DFT results

Al<sub>2</sub>As<sub>7</sub>Ga<sub>6</sub>Sb [Pmm2], neutral Al vacancy, 32-atom supercell by PBEsol (remark: doubtful: the moment doesn't fit the electron count, so bands are partly filled on this k-mesh) -> calculated widest gap near the Fermi level 0.362 eV, calculated gap between filled and empty levels 0.000 eV
Ba<sub>3</sub>Cs<sub>2</sub>Cu<sub>2</sub>S<sub>10</sub>Sb<sub>2</sub> [P-1], S-site P (site 1 of 5), 1/20 substitution by HSE06 -> calculated widest gap near the Fermi level 1.198 eV, calculated gap between filled and empty levels 1.041 eV, net spin moment of the cell 1 μB, largest spin moment on one atom 0.268 μB
MgZnS2 [P-4m2], under +1.5% of biaxial strain in the (001) plane by mTASK -> calculated widest gap near the Fermi level 4.674 eV, calculated gap between filled and empty levels 4.674 eV
YSeF [Pnma] by HSE06 -> calculated widest gap near the Fermi level 3.383 eV, calculated gap between filled and empty levels 3.383 eV
cubic Br<sub>3</sub>CsYb [Pm-3m] by r2SCAN (remark: doubtful: two programs disagree under PBEsol) -> calculated widest gap near the Fermi level 0.904 eV, calculated gap between filled and empty levels 0.904 eV
AlBiO<sub>3</sub> [P4mm], Al-site Hg, 1/8 substitution by HSE06 -> calculated widest gap near the Fermi level 2.873 eV, calculated gap between filled and empty levels 0.000 eV
stannite Cu2ZnGeS4 [I-42m] by CAM-B3LYP+SOC -> calculated widest gap near the Fermi level 4.479 eV, calculated gap between filled and empty levels 4.479 eV; vs measured: band gap 2.25 eV (stannite, 300 K, direct)
Cd2HgZnSe4 [Amm2], neutral Se vacancy (next to 2 Cd and 2 Zn), 32-atom cell by HSE06 -> calculated widest gap near the Fermi level 1.306 eV, calculated gap between filled and empty levels 1.306 eV
AlIn<sub>6</sub>P<sub>7</sub> [R3m] by PBEsol+D3(BJ) -> calculated widest gap near the Fermi level 0.898 eV, calculated gap between filled and empty levels 0.898 eV
AgAlSe2 [P42/m], Cd substituting for Al, 1 in 8 by HSE06 -> calculated widest gap near the Fermi level 3.056 eV, calculated gap between filled and empty levels 0.000 eV; vs measured: undoped AgAlSe2 (I-42d): band gap 2.5 eV
As<sub>2</sub>Cd [I4<sub>1</sub>22], As-site Cu, 1/16 substitution by sX-LDA -> calculated widest gap near the Fermi level 0.683 eV, calculated gap between filled and empty levels 0.683 eV; vs measured: undoped As2Cd (I4122): band gap 1.0 eV (approximate value, crystalline)
β′-MoO<sub>3</sub> [P2<sub>1</sub>/c], Mo-site Ir (site 1 of 2), 1/8 substitution by HSE06 -> calculated widest gap near the Fermi level 1.427 eV, calculated gap between filled and empty levels 1.427 eV, net spin moment of the cell 3 μB, largest spin moment on one atom 0.992 μB; vs measured: undoped MoO3 (orthorhombic alpha-MoO3, Pnma): band gap 3.2 eV
CaF<sub>4</sub>H<sub>2</sub> [Fddd] by r2SCAN+D4 -> calculated widest gap near the Fermi level 8.465 eV, calculated gap between filled and empty levels 8.465 eV
Ga6PAs5 [Pmm2], Al substituting for Ga (site 3 of 4), 1 in 12 by AM05 -> calculated widest gap near the Fermi level 0.882 eV, calculated gap between filled and empty levels 0.882 eV
CdMg<sub>3</sub>O<sub>7</sub>Zn<sub>3</sub> [Cm], neutral Zn vacancy (site 3 of 3), 28-atom supercell by HISS (remark: doubtful) -> calculated widest gap near the Fermi level 1.797 eV
PS<sub>3</sub>Zn, neutral S vacancy (site 2 of 3) in a sheet, 30-atom supercell by HISS -> calculated widest gap near the Fermi level 4.073 eV, calculated gap between filled and empty levels 4.073 eV